At the LDA level, SnO [Pmn2$_1$] (+2% biaxial strain parallel to (001)) (remark: doubtful: it relaxed to a cell whose proportions differ from the given one's by over 8%) shows an average volume per atom of 17.3 Å³/atom. Experiment gives unstrained SnO (P4/nmm) a volume of 17.48 Å³/atom (diffraction).

According to MACE-MPA-0+D3(BJ) (machine-learned potential), La8Se11S [Pm] has an average volume per atom of 27.1 Å³/atom.

At the PBEsol level, GaNb$_5$ [P2/m] (ε_[100] = +1.5%, uniaxial) (remark: doubtful: it relaxed to a cell whose proportions differ from the given one's by over 8%) shows an average volume per atom of 17.1 Å³/atom.

According to r2SCAN, Pb$_3$Sn$_3$C$_4$Ge$_2$ [Cm] has an average volume per atom of 21.0 Å³/atom.

At the PET-OMat-S (machine-learned potential) level, ZnMgSSe [P6$_3$mc] (at a pressure of 2 GPa) shows an average volume per atom of 22.6 Å³/atom.

According to r2SCAN, NiIr$_4$Si$_2$ [R$\bar{3}$m] (+3% biaxial strain parallel to (0001)) has an average volume per atom of 14.0 Å³/atom.

At the PBEsol level, Nb$_2$Ca$_2$O$_7$ [C2/m] shows an average volume per atom of 15.8 Å³/atom. As measured, Nb2Ca2O7 (Pna21) has a volume of 12.73 Å³/atom (293 K, diffraction).

According to r2SCAN, Al$_2$InN$_3$ [P$\bar{3}$m1] (ε_[11$\bar{2}$0] = -0.8%, uniaxial) has an average volume per atom of 9.6 Å³/atom.